Computed values

When rhombohedral Nb3SeS5 (space group #146) is calculated with HSE06+D3(BJ), the computed band gap is 0.0 eV.

When hexagonal MnIn (space group #191) (uniaxial strain ∥ [11-20]: -2%) is calculated with optB86b-vdW, the computed band gap is 0.0 eV.

We ran PBEsol on rhombohedral Ga3AlP3Sb (space group #160) and found that its computed band gap is 0.0 eV.

We ran GW (G0W0 from r²SCAN) on scheelite scandium vanadate (+1.5% equibiaxial strain in (001), other strain components zero) and found that its computed band gap is 4.0 eV. When unstrained ScVO4 (I41/amd) is measured, the optical gap is 3.49 eV (77 K, lowest band of the luminescence excitation spectrum).

We ran HSE06 on Sc2TiN3 (space group Immm) (on the lattice of Sc2ZrN3) and found that its computed band gap is 0.0 eV.

When SrNbNO2 (space group P4mm) is calculated with LDA, the computed band gap is 0.8 eV. As measured, SrNbNO2 (alloy, I4/mcm) has a band gap of 1.9 eV (optical absorption edge).

We ran HSE06 on tetragonal CdPt5Sb (space group #123) and found that its computed band gap is 0.0 eV.

We ran HSE06 on tetragonal CdGa2SnAs4 (space group #121) and found that its computed band gap is 0.6 eV.

When Al4S4TeSe (space group Cm) (-3% biaxial strain in the (100) plane) is calculated with rVV10, the computed band gap is 0.6 eV.

When FrScO2 (space group P63/mmc) is calculated with PBEsol, the computed band gap is 2.3 eV.

We ran HSE06 on triclinic MgIn2SeS3 (space group #1) (uniaxial strain ∥ [100]: +2.4%) and found that its computed band gap is 2.7 eV.

When trigonal nickel perrhenate (space group #164) (biaxially strained by +2% in the (0001) plane) is calculated with SCAN+rVV10, the computed band gap is 3.2 eV.

We ran DD-r²SCANH+SOC on triclinic Hf2NbV5S12 (space group #1) (biaxially strained by +1.2% in the (001) plane) and found that its computed band gap is 1.1 eV.

We ran PBEsol on cubic Mg4HfGeO8 (space group #216) and found that its computed band gap is 3.2 eV.

When ferroelectric orthorhombic hafnium oxide (under 10 GPa pressure) is calculated with DSH, the computed band gap is 7.1 eV. Measurements on HfO2 (amorphous) at ambient pressure find a band gap of 5.7 eV (electron energy loss spectroscopy).

We ran vdW-DF2 on orthorhombic Y2Si3 (space group #43) (lattice fixed to that of Sc2Si3) and found that its computed band gap is 0.0 eV.

We ran vdW-DF3-opt1 on stannite Cu2HgGeS4 and found that its computed band gap is 0.0 eV. In experiments on Cu2HgGeS4 (high-temperature orthorhombic, Pmn21), the band gap is 1.6 eV.

When Ba5AsP7 (space group Cm) is calculated with WC, the computed band gap is 0.6 eV.

When rhombohedral Ni2PtTe6 (space group #148) is calculated with r2SCAN, the computed band gap is 0.0 eV.

We ran PBEsol on monoclinic In5Zn (space group #12) and found that its computed band gap is 0.0 eV.

We ran HSE06 on CaSn2Se3 (space group P-3m1) and found that its computed band gap is 0.7 eV.

We ran r²SCAN+rVV10 on trigonal ordered MoS0.5Te1.5 (space group #164) and found that its computed band gap is 0.0 eV.

When tetragonal CGe2Pb5 (space group #121) is calculated with HISS, the computed band gap is 0.0 eV.

When orthorhombic Al2BiSbO8 (space group #65) is calculated with MN12-SX, the computed band gap is 2.8 eV.

When Hg2Zn4S5Se (space group R3m) (+1% biaxial strain in the (0001) plane) is calculated with HSE06, the computed band gap is 1.6 eV.

When monoclinic FeNi2S4 (space group #12) (lattice fixed to that of FeNi2Se4) is calculated with HSE06 (remark: doubtful), the computed band gap is 0.0 eV.

We ran HISS on AlGe2Sb (space group I-42d) (+1.6% biaxial strain in the (001) plane) and found that its computed band gap is 0.9 eV.

When tetragonal TaAgZn2 (space group #99) is calculated with HSE06, the computed band gap is 0.0 eV.

We ran r²SCAN+D3(BJ) on monoclinic Hf2SnS4TeSe (space group #8) (remark: doubtful: the gap is so narrow that the bands may be crossed or inverted) and found that its computed band gap is 0.1 eV.

We ran r²SCAN+rVV10 on tetragonal HfZr2PbO8 (space group #121) (under 10 GPa pressure) and found that its computed band gap is 2.8 eV.

When cubic TaNbMoPd (space group #216) is calculated with r2SCAN, the computed band gap is 0.0 eV.

We ran r²SCAN+rVV10 on trigonal ordered In0.5Ga0.5Se (space group #156) ([11-20], [0001] shear strain component = +3%) and found that its computed band gap is 0.9 eV.